Calculated properties

Q: What does PET-OMAD-S (machine-learned potential) give for KSn2Cl5 in I4/mcm (P = 1 GPa)?
A: The atomic volume is 25 A^3/atom.

Task: estimate the r²SCAN+rVV10 result for SrO in P4/nmm.
Answer: atomic volume 16 A^3/atom
When SrO (Fm-3m) is measured, the volume is 17.18 Å³/atom (diffraction).

Task: estimate the r²SCAN+D3(BJ) result for trigonal Se in P3221.
Answer: atomic volume 27 A^3/atom
Experimentally, it has a volume of 27.26 Å³/atom (diffraction).

Task: estimate the DFT-PBEsol result for NbAg2 in I4/mmm (at 9 GPa).
Answer: atomic volume 16 A^3/atom